[r2SCAN meta-GGA] Nb2N3 (No. 62): bulk elastic modulus = 327 GPa [experiment: bulk modulus 300 GPa (compression in a diamond anvil cell)]